When yttrium chromium oxide (Y₃Cr₅O₁₂) [Ia3̄d, #230] is calculated with LDA, the total magnetic moment per atom is 0.75 μB/atom. When vanadium selenide (V₂Se₅) [P2₁/m, #11] is calculated with r2SCAN+D3(BJ), the total magnetic moment per atom is 0.19 μB/atom. We ran GGA-PBEsol on ScAg2O4 [I41/a] (+2% biaxial strain in the (001) plane, other dimensions held) and found that its theoretical bandgap is 0.00 eV. When ZrCoNiCu intermetallic [Pmmm, #47] is calculated with HSE, the theoretical bandgap is 0.00 eV. When PbHgTe2 [C2/m] (-0.8% biaxial strain in the (010) plane) is calculated with GGA-PBEsol, the average DOS within approximately ±0.4 eV of the Fermi level is 0.334 states/eV per atom, the strain-induced change in total energy is 0.838 meV/atom and the mean in-plane stress (negative in compression) is -0.500 GPa. When Co₂Pt₃Ni₂ intermetallic [I4mm, #107] (-1.2% axial strain in the [110] direction) is calculated with r²SCAN, the total magnetic moment per atom is 0.93 μB/atom. We ran r²SCAN on Cr₄Al₁₁ intermetallic [P1̄, #2] (+2.4% axial strain in the [100] direction) and found that its average DOS within approximately ±0.4 eV of the Fermi level is 0.370 states/eV per atom, its DOS spin polarization near EF is -47.92 % and its maximum spin magnetic moment on a single atom is 2.120 μB. When lead mercury telluride (PbHg₃Te₄) [Amm2, #38] (Imm2 ordering) is calculated with rMS-RPBEl (remark: doubtful: it includes the strain energy of another functional's geometry), the heat of formation is -0.17 eV atom⁻¹. When titanium sulfide (Ti₃S) [P6₃22, #182] is calculated with r²SCAN, the Voigt–Reuss–Hill shear modulus is 28.82 GPa, the Hill-averaged Young's modulus is 80.36 GPa, the elastic constant C11 is 171.3 GPa, the elastic constant C12 is 108.7 GPa, the elastic constant C13 is 102.2 GPa and the elastic constant C33 is 168.8 GPa. When Zn₄S₃Se [Amm2, #38] is calculated with r2SCAN+rVV10, the mass per unit volume is 4.757 g/cm³, the mean nearest-neighbour distance is 2.439 Å, the lattice constant a is 7.047 Å, the lattice parameter b is 3.506 Å, the unit-cell edge length c is 12.34 Å and the avg. NN distance at the Zn site (5 neighbors) is 2.505 Å. We ran HSE12s on IrPtCuAl6 [P4mm] and found that its average DOS within approximately ±0.2 eV of the Fermi level is 0.330 states/eV per atom. We ran PET-OMat-S (machine-learned potential) on CuCoSn₄ intermetallic [I422, #97] and found that its elastic constant C44 is 28.19 GPa, its Poisson's ratio νH in the Hill approximation is 0.287, its longitudinal sound velocity vl (polycrystalline) is 3.714 km/s, its polycrystalline transverse sound velocity is 2.031 km/s and its θD from the mean sound velocity is 248.9 K. We ran HSE on BaAu2 [P6/mmm] (remark: doubtful: it includes the strain energy of another functional's geometry) and found that its heat of formation is -0.72 eV atom⁻¹. We ran GGA-PBEsol on CrMo4Ni [P3m1] (on the lattice of WMo4Ni) and found that its average DOS within approximately ±0.2 eV of the Fermi level is 1.207 states/eV per atom, its DOS spin polarization near EF is -4.45 % and its maximum spin magnetic moment on a single atom is 0.773 μB. We ran HSE06+D3 on Ga₂InTeSe₂ [P3m1, #156] (at p = 0.5 GPa) and found that its lattice constant a is 3.941 Å, its unit-cell edge length c is 24.89 Å, its mass per unit volume is 5.354 g/cm³, its mean nearest-neighbour distance is 2.562 Å, its distance from selenium to the closest atom in its first coordination shell is 2.511 Å and its maximum first-shell Se–neighbour separation r_max is 2.615 Å. We ran HSEsol on barium silver aluminum fluoride (BaAgAlF₆) [P312, #149] (at p = 1.5 GPa) and found that its theoretical min. direct gap is 4.978 eV and its median photon energy hν for optical transitions is 16.47 eV. We ran r²SCAN on ilmenite-type VCuO₃ [R3̄, #148] (+4.5% axial strain in the [0001] direction) and found that its uniaxial stress (+ tensile, − compressive) is 7.037 GPa. When Mg2PbZnTe4 [Pm] (+1.5% uniaxial strain along [100]) is calculated with evGW0@r2SCAN, the theoretical min. direct gap is 2.258 eV and the median photon energy hν for optical transitions is 5.156 eV. We ran r2SCAN+D3(BJ) on P4SO6 [P21/c] (at 3 GPa) (remark: without LO-TO splitting) and found that its ω_max(Γ) is 978 cm^-1. When Cu4ZnSn [P-1] is calculated with GGA-PBEsol (remark: doubtful: it relaxed to a cell whose proportions differ from the given one's by over 8%), the heat of formation is -0.01 eV atom⁻¹. When rhenium gallium carbide (Re₂GaC) [C2/m, #12] is calculated with r²SCAN, the mass per unit volume is 15.02 g/cm³, the mean nearest-neighbour distance is 2.221 Å, the lattice constant a is 13.74 Å, the lattice parameter b is 2.891 Å, the unit-cell edge length c is 5.088 Å and the β (conventional cell) is 96.32 deg. When γ′-Ni3Al [Pm-3m] (+2% biaxial strain in the (001) plane) is calculated with HSE, the total magnetic moment per atom is 0.30 μB/atom. Experimentally, unstrained Ni3Al (L12, Pm-3m) has a saturation moment per atom of 0.0575 μB. We ran v2-sregTM on MgLuPd4In2 [R-3m] (-0.75% uniaxial strain along [0001]) and found that its theoretical bandgap is 0.00 eV. When C4H3FeO4P [Cc] is calculated with r2SCAN+rVV10, the average volume per atom is 13.1 A^3/atom. When it is measured, the volume is 14.06 Å³/atom (123 K, diffraction). When FePt₃ intermetallic [I4/mmm, #139] ((001) in-plane biaxial strain of +1.5%, no out-of-plane cell relaxation) is calculated with HSE12s (remark: doubtful), the strain-induced change in total energy is 10.35 meV/atom and the mean in-plane stress (negative in compression) is 7.185 GPa. We ran LDA on cesium osmium bromide (CsOsBr₆) [R3̄m, #166] and found that its maximum spin magnetic moment on a single atom is 1.530 μB. We ran r²SCAN on P₂O₂Se [I4/mmm, #139] and found that its mass per unit volume is 4.541 g/cm³, its mean nearest-neighbour distance is 2.194 Å, its lattice constant a is 3.435 Å, its unit-cell edge length c is 10.72 Å and its avg. NN distance at the P site (4 neighbors) is 2.012 Å. When C26H16 [P-1] is calculated with rVV10 (remark: without LO-TO splitting), the ω_max(Γ) is 3106 cm^-1. We ran PBEsol+DMFT on Zr₂FeRh intermetallic [Cmmm, #65] and found that its largest persistent d-electron local moment in the paramagnet is 0.725 μB, its maximum equal-time d-shell moment is 1.852 μB and its QP mass enhancement is 1.705. When bismuth chromium fluoride (BiCrF₆) [R3̄, #148] is calculated with r²SCAN (remark: doubtful: it relaxed to a cell whose proportions differ from the given one's by over 8%), the maximum spin magnetic moment on a single atom is 2.849 μB. We ran GGA-PBEsol on bismuth phosphide (BiP) [Pnma, #62] (at p = 0.5 GPa) and found that its ΔH relative to C2/m is -3.98 meV/atom. When silver telluride (Ag₂Te₃) [Fdd2, #43] is calculated with GGA-PBEsol, the average volume per atom is 28.8 A^3/atom.